{"compound": "B2 ScZn", "space_group": "Pm3̄m, No. 221", "method": "DFT-PBEsol", "atomic volume [Å3/atom]": 18.0, "lab value": "volume = 18.80 Å³/atom (diffraction)"}
{"compound": "BaNi₂(AsO₄)₂", "space_group": "R3̄, No. 148", "method": "Boltzmann equation in the hybrid HSE06", "remark": "without scattering by spins", "lattice thermal conductivity anisotropy ratio κ_max/κ_min at 300 K (BTE, HSE06)": 2.29, "smallest principal value of the HSE06 BTE lattice thermal conductivity tensor at 300 K [W/(m K)]": 1.21, "average lattice thermal conductivity at 300 K (HSE06) [W/(m K)]": 2.3}
{"compound": "Gd₃In₅O₁₂", "space_group": "Ia3̄d, No. 230", "method": "DFT (r2SCAN)", "shear modulus [GPa]": 57, "Young's modulus [GPa]": 150}
{"compound": "GeV₃O₉", "space_group": "Cc, No. 9", "method": "r2SCAN+U, with HSE06's ε∞", "low-frequency dielectric constant": 10.7}
{"compound": "Y₂AsO", "space_group": "R3̄m, No. 166", "method": "DFT (r2SCAN)", "formation energy [eV/atom]": -2.24}
{"compound": "C15 RbBi₂(111) surface", "method": "r2SCAN+rVV10", "surface energy σ [J m⁻²]": 0.37}
{"compound": "Li₂Tl₂GeTe₄(010) surface", "space_group": "Fmm2, No. 42", "method": "DFT (r2SCAN)", "surface energy σ [J m⁻²]": 0.14}
{"compound": "α-Zn₂V₂O₇", "space_group": "C2/c, No. 15", "method": "DFT (r2SCAN)", "density ρ [g cm⁻³]": 3.95, "E_compound − E_competing phases [meV atom⁻¹]": -20, "cohesive energy of the solid [eV/atom]": 5.17}